[revTPSS] GaInS6Sb2 in No. 146: heat of formation = -0.37 eV per atom
[WC] In2NOTi6 in No. 225: electronic density of states near the Fermi level (within about 0.4 eV) = 1.216 states/eV per atom
[DFT (PBEsol)] Mg3HfZr5N3 in Cm: heat of formation = -0.97 eV per atom
[PET-OMAD-S (machine-learned potential)] LaLiSe2 in No. 164: heat of formation = -1.58 eV per atom
[PET-OMat-S (machine-learned potential)] ScGaN2 in R3m: heat of formation = -1.04 eV per atom
[TM] full-Heusler MnRh2Sb in No. 225: cell volume per atom = 15.1 Å³ per atom
[hybrid DFT (HSE06)] tetragonal HfO2, [001]–[110] shear strain: +1.8%: min. optical phonon freq. at Γ (imag. as negative) = 79.97 1/cm
[DFT (PBEsol)] MgMoO4 in No. 63: aggregate shear-wave velocity V_S = 3.221 km/s, θ_D^el = 450.1 K
[DFT (PBEsol)] AlAuS2 in No. 166 (remark: without LO-TO splitting): highest phonon wavenumber at q = 0 (without LO–TO splitting) = 472 1/cm
[hybrid DFT (HSE06)] CsNa2YCl6 in R3: theoretical VBM–CBM gap = 6.55 eV
[rev-vdW-DF2] Bi2In2S5O in P1 (remark: doubtful: it includes the strain energy of another functional's geometry): heat of formation = -0.66 eV per atom
[PET-MAD-S 1.6+D3(BJ) (machine-learned potential)] Cl6InP in No. 149: min. optical phonon freq. at Γ (imag. as negative) = -51.92 1/cm
[DFT (r2SCAN)] half-Heusler BiErPt, (001) biaxial strain, ε = -2%: total magnetic moment per atom = 0.97 μB/atom
[r²SCAN+D3(BJ)] Ga2STe in No. 186, (0001) biaxial strain, ε = +1.6%: min. optical phonon freq. at Γ (imag. as negative) = 18.08 1/cm
[r²SCAN+SOC] Cl4HgPbTl2 in No. 12, -3% biaxial (100) strain at constant perpendicular cell length: theoretical smallest valence-to-conduction band gap at the same k-point = 2.400 eV
[GLLB-SC] AlP in No. 136: theoretical smallest valence-to-conduction band gap at the same k-point = 3.218 eV; vs observed: AlP (F-43m): smallest direct gap = 3.6 eV (298 K, at zone centre)
[r²SCAN+D3(BJ)] Ga5In3S3Se5 in No. 156, at 4 gigapascals (remark: without LO-TO splitting): highest phonon wavenumber at q = 0 (without LO–TO splitting) = 340 1/cm
[r²SCAN+D3(BJ)] GaSe in No. 225: cell volume per atom = 20.1 Å³ per atom; vs observed: GaSe (P63/mmc): volume = 24.24 Å³/atom (diffraction)
[DFT (r2SCAN)] Ga4Al2N4SbP in Cm, -1.5% biaxial strain in the (100) plane: electronic density of states near the Fermi level (within about 0.4 eV) = 0.064 states/eV per atom, E_strain = 6.539 meV/atom, average in-plane normal stress (+ tensile, − compressive) = -4.940 GPa
[DFT (r2SCAN)] As2BaCaMg2P2Sr2 in No. 8: conduction-band effective mass = 0.41 mₑ
[MACE-MPA-0 (machine-learned potential)] BMg3N3 in No. 176: θ_D^el = 784.3 K
[CAM-B3LYP] O9Sr3Ti2Zr in No. 164: C33 = 318.7 GPa, C44 = 118.6 GPa, Poisson's ratio ν_H in the Hill approximation = 0.247, v_L (polycrystal) = 8.040 km/s, aggregate shear-wave velocity V_S = 4.659 km/s, θ_D^el = 661.5 K
[PET-OMat-S (machine-learned potential)] La4Pt2Cu5Ag in Fmm2: cell volume per atom = 21.9 Å³ per atom
[PBEsol+SOC] Ba2CrTaO6 in Fm-3m (remark: not the ground state): total magnetic moment per atom = 0.30 μB/atom
[PET-OMat-S (machine-learned potential)] MgHfZrZn in P4mm: Voigt–Reuss–Hill shear modulus = 39.76 GPa, modulus of elasticity (Hill average) = 100.4 GPa, C11 = 120.2 GPa, C12 = 26.64 GPa, C13 = 59.77 GPa, C33 = 106.6 GPa
[hybrid DFT (HSE06)] Cu2S4SnZn in No. 82, (001) biaxial strain, ε = +1.2%: theoretical VBM–CBM gap = 1.25 eV
[DFT (r2SCAN)] ClF5Sn2 in No. 107: min. optical phonon freq. at Γ (imag. as negative) = -43.26 1/cm, mean electronic dielectric constant ε_∞ = 2.622, long-wavelength refractive index n_∞ averaged over polarisation directions = 1.619, signed birefringence (n_ε − n_ω) = 0.139
[MACE-MPA-0 (machine-learned potential)] Ba2LiO4Sc in No. 123 (remark: without LO-TO splitting): highest phonon wavenumber at q = 0 (without LO–TO splitting) = 853 1/cm
[hybrid DFT (HSE06)] rock-salt ScS in Fm-3m, -2.25% uniaxial strain along [001], other dimensions held: electronic density of states near the Fermi level (within about 0.2 eV) = 0.400 states/eV per atom, average Fermi velocity = 9.431 10⁵ m/s, E_strain = 7.631 meV/atom, longitudinal stress in uniaxial tension (+) or compression (−) = -6.579 GPa
[DFT (LDA)] Ga3InTe10 in No. 8: harmonic mean of the directional hole effective masses = 0.821 mₑ
[hybrid DFT (HSE06)] MgZr2Rh in P4mm, +1.5% uniaxial strain along [110]: min. optical phonon freq. at Γ (imag. as negative) = 124.0 1/cm
[DFT (r2SCAN)] AlGa2PdPt2Ti3 in No. 38 (remark: doubtful: the average over energy may be far from the value at the Fermi level itself, and can even change the other way): electronic density of states near the Fermi level (within about 0.2 eV) = 0.564 states/eV per atom